Simulation summary

Crystal & Symmetry & Theory & Remark & Result & observed \\
\hline
IrO₆Sc₂ & P4₂/mnm & r²SCAN & - & highest magnetic moment on any atom 1.10 μ_B; magnetic polarization J 0.00 T; ferromagnetic stabilization energy relative to the lowest competing magnetic order -67 meV per magnetic atom & - \\
Fe2O3 & C2/m & HSE & - & highest magnetic moment on any atom 3.97 μ_B; magnetic polarization J 0.00 T; ferromagnetic stabilization energy relative to the lowest competing magnetic order -268.3 meV per magnetic atom & Fe2O3 (spinel, Fd-3m): saturation magnetisation 0.524 T (cation-deficient spinel, varies with heat treatment and atmosphere); Fe2O3 (α, corundum, R-3c): ordered moment 5 μB (for Fe) \\
AgCuF₃ & Pnma & r²SCAN & - & highest magnetic moment on any atom 0.74 μ_B; magnetic polarization J 0.00 T; ferromagnetic stabilization energy relative to the lowest competing magnetic order -33 meV per magnetic atom & - \\
AlEu & Pmmn & r²SCAN & - & highest magnetic moment on any atom 7.01 μ_B; magnetic polarization J 1.58 T; magnitude of the spin polarization at the Fermi level 58 %; ferromagnetic stabilization energy relative to the lowest competing magnetic order 12 meV per magnetic atom & - \\
Ni₅Pa & P6/mmm & r²SCAN & the magnetic order is undecided & highest magnetic moment on any atom 0.28 μ_B; magnetic polarization J 0.11 T; magnitude of the spin polarization at the Fermi level 56 % & - \\
Mn2Co2NiRhSn2 & P-4m2 & r²SCAN & - & highest magnetic moment on any atom 3.70 μ_B; magnetic polarization J 1.14 T; magnitude of the spin polarization at the Fermi level 74 %; ferromagnetic stabilization energy relative to the lowest competing magnetic order 65 meV per magnetic atom & - \\
AuInMn₂O₁₂Te₂ & P1̄ & r2SCAN+U & - & highest magnetic moment on any atom 2.59 μ_B; magnetic polarization J 0.00 T; ferromagnetic stabilization energy relative to the lowest competing magnetic order -1 meV per magnetic atom & - \\
YFe2O5 & Cmc21 & r2SCAN+U & - & highest magnetic moment on any atom 3.88 μ_B; magnetic polarization J 0.00 T; ferromagnetic stabilization energy relative to the lowest competing magnetic order -53 meV per magnetic atom & - \\
BNi₆Pt₁₀ & I4/mmm & r²SCAN & - & highest magnetic moment on any atom 1.08 μ_B; magnetic polarization J 0.44 T; magnitude of the spin polarization at the Fermi level 62 %; ferromagnetic stabilization energy relative to the lowest competing magnetic order 14 meV per magnetic atom & - \\
NiPdTi₆ & F4₁32 & r²SCAN & the magnetic order is undecided & highest magnetic moment on any atom 0.40 μ_B; magnetic polarization J 0.00 T; magnitude of the spin polarization at the Fermi level 3 %; ferromagnetic stabilization energy relative to the lowest competing magnetic order -6 meV per magnetic atom & - \\
Ge₂PaRu₂ & I4/mmm & r²SCAN & - & highest magnetic moment on any atom 0.72 μ_B; magnetic polarization J 0.11 T; magnitude of the spin polarization at the Fermi level 3 %; ferromagnetic stabilization energy relative to the lowest competing magnetic order 14 meV per magnetic atom & - \\
Ca₃CuNi₄O₁₅Sr₃ & P1 & r²SCAN & the magnetic order is undecided & highest magnetic moment on any atom 0.82 μ_B; magnetic polarization J 0.04 T; ferromagnetic stabilization energy relative to the lowest competing magnetic order 0.0 meV per magnetic atom & - \\
inverse trirutile Cr₂O₆W & P4₂/mnm & HSE & - & highest magnetic moment on any atom 2.43 μ_B; magnetic polarization J 0.00 T; ferromagnetic stabilization energy relative to the lowest competing magnetic order -15 meV per magnetic atom & ordered moment 2.14 μB (for Cr, 4.2 K) \\
Cu2FeGaO4 & P2/m & r²SCAN & - & highest magnetic moment on any atom 3.89 μ_B; magnetic polarization J 0.00 T; ferromagnetic stabilization energy relative to the lowest competing magnetic order -15 meV per magnetic atom & - \\
Ti3VO8 & C222 & r2SCAN+U & the magnetic order is undecided & highest magnetic moment on any atom 0.78 μ_B; magnetic polarization J 0.08 T; ferromagnetic stabilization energy relative to the lowest competing magnetic order 0.0 meV per magnetic atom & - \\
K3NaRu2O8 & C2/c & r²SCAN & - & highest magnetic moment on any atom 0.79 μ_B; magnetic polarization J 0.00 T; ferromagnetic stabilization energy relative to the lowest competing magnetic order -7 meV per magnetic atom & - \\
MoFe3Pt4 & P4/mmm & r²SCAN & - & highest magnetic moment on any atom 3.26 μ_B; magnetic polarization J 0.85 T; magnitude of the spin polarization at the Fermi level 30 % & - \\
GdFeIn12Se21 & P1 & r2SCAN+rVV10 & - & highest magnetic moment on any atom 6.97 μ_B; magnetic polarization J 0.00 T; ferromagnetic stabilization energy relative to the lowest competing magnetic order -8 meV per magnetic atom & - \\
Br₂Ca₂CuO₂ & P4/mnc & r2SCAN+U+rVV10 & - & highest magnetic moment on any atom 0.59 μ_B; magnetic polarization J 0.00 T; ferromagnetic stabilization energy relative to the lowest competing magnetic order -182 meV per magnetic atom & - \\
Ag₂Sb₂Y₅ & Cmce & r2SCAN+rVV10 & the magnetic order is undecided & highest magnetic moment on any atom 0.17 μ_B; magnetic polarization J 0.10 T; magnitude of the spin polarization at the Fermi level 15 %; ferromagnetic stabilization energy relative to the lowest competing magnetic order 1 meV per magnetic atom & - \\
Co₄ZnZr & F4̄3m & r²SCAN & - & highest magnetic moment on any atom 1.68 μ_B; magnetic polarization J 0.84 T; magnitude of the spin polarization at the Fermi level 60 %; ferromagnetic stabilization energy relative to the lowest competing magnetic order 50 meV per magnetic atom & - \\
CoGeO₄ & P4̄2₁m & r²SCAN & the magnetic order is undecided & highest magnetic moment on any atom 0.64 μ_B; magnetic polarization J 0.22 T; magnitude of the spin polarization at the Fermi level 100 %; ferromagnetic stabilization energy relative to the lowest competing magnetic order 2.4 meV per magnetic atom & - \\
B₂O₆RuV & R3̄ & r²SCAN & - & highest magnetic moment on any atom 1.55 μ_B; magnetic polarization J 0.13 T; ferromagnetic stabilization energy relative to the lowest competing magnetic order -26 meV per magnetic atom & - \\
F₂₇Nb₄Sc₄ & I4/mmm & r²SCAN & the magnetic order is undecided & highest magnetic moment on any atom 0.64 μ_B; magnetic polarization J 0.00 T; magnitude of the spin polarization at the Fermi level 0.00 % & - \\
Al4Nb3O14 & P3 & r²SCAN & - & highest magnetic moment on any atom 0.57 μ_B; magnetic polarization J 0.05 T; ferromagnetic stabilization energy relative to the lowest competing magnetic order 2 meV per magnetic atom & - \\
CsSb₆V₆ & C2/m & r2SCAN+rVV10 & - & highest magnetic moment on any atom 0.41 μ_B; magnetic polarization J 0.01 T; magnitude of the spin polarization at the Fermi level 9 %; ferromagnetic stabilization energy relative to the lowest competing magnetic order -112.5 meV per magnetic atom & - \\
AgPdO2 & I41/amd & r²SCAN & the magnetic order is undecided & highest magnetic moment on any atom 0.20 μ_B; magnetic polarization J 0.00 T; magnitude of the spin polarization at the Fermi level 0.00 %; ferromagnetic stabilization energy relative to the lowest competing magnetic order -2 meV per magnetic atom & - \\
Lu₂O₁₂Si₃V₂ & I4₁/acd & r2SCAN+U+rVV10 & the magnetic order is undecided & highest magnetic moment on any atom 1.54 μ_B; magnetic polarization J 0.00 T; ferromagnetic stabilization energy relative to the lowest competing magnetic order -1 meV per magnetic atom & - \\
NaNi₄O₁₅Sr₆ & R32 & r²SCAN & - & highest magnetic moment on any atom 0.14 μ_B; magnetic polarization J 0.04 T; magnitude of the spin polarization at the Fermi level 100 % & - \\
FeAsO3 & C2/m & r2SCANh & - & highest magnetic moment on any atom 3.80 μ_B; magnetic polarization J 0.00 T; ferromagnetic stabilization energy relative to the lowest competing magnetic order -25 meV per magnetic atom & - \\
T′-praseodymium cuprate & I4/mmm & r2SCAN+U+rVV10 & 4f moments left out & highest magnetic moment on any atom 0.56 μ_B; magnetic polarization J 0.00 T; ferromagnetic stabilization energy relative to the lowest competing magnetic order -157 meV per magnetic atom & ordered moment 0.4 μB (for Cu, neutron diffraction) \\
Sc4CoRu3 & I4/mmm & r²SCAN & - & highest magnetic moment on any atom 1.32 μ_B; magnetic polarization J 0.00 T; magnitude of the spin polarization at the Fermi level 0.00 %; ferromagnetic stabilization energy relative to the lowest competing magnetic order -81 meV per magnetic atom & - \\